Simulation summary

| Formula | Space group | experiment | Method | Remark | Formation energy [eV/atom] |
|---|---|---|---|---|---|
| α-Si3N4 | P31c | formation enthalpy -828.9 kJ/mol (α) | DFT (PBE) | - | -1.1 |
| Au3Pd2 | #123 | - | DFT-LDA | - | -0.1 |
| AlCl3 | #167 | AlCl3 (monoclinic, C2/m): formation enthalpy -704 kJ/mol (298.15 K) | MACE-MPA-0 (machine-learned potential) | - | -1.5 |
| Mn2P2S3Se3 | #146 | - | DFT-LDA | doubtful: it includes the strain energy of another functional's geometry | -0.2 |
| MoSbI | #187 | - | rev-vdW-DF2 | - | 0.2 |
| AlFeLa2O6 | #123 | - | RPBE | doubtful: it includes the strain energy of another functional's geometry | -2.6 |
| Cd3HgSe2Te2 | P3m1 | - | SevenNet-l3i5+D3(BJ) (machine-learned potential) | - | -0.4 |
| Ga3Co | #136 | formation enthalpy -118 kJ/mol, or -0.305 eV per atom (give or take 0.023, by high-temperature direct synthesis calorimetry) | DFT-LDA | doubtful: it includes the strain energy of another functional's geometry | -0.3 |